P2Se5 (P21/c): theory against experiment

Volume. Calculations give 30.81 Å³/atom with vdW-DF2, 25.05 Å³/atom with PBEsol, 29.1 Å³/atom with r2SCAN, 32.9 Å³/atom with PBE0, 32.64 Å³/atom with PBE, 29.35 Å³/atom with MS2, 25.34 Å³/atom with vdW-DF3-opt2, 24.88 Å³/atom with PBE+D3, 26.95 Å³/atom with HSEsol, 32.94 Å³/atom with HSE06, 23.33 Å³/atom with LDA, 26.81 Å³/atom with r2SCAN+D3, 25.84 Å³/atom with rev-vdW-DF2 and 27.21 Å³/atom with r2SCAN+D4. In the lab it is 26.97 Å³/atom (295 K, diffraction).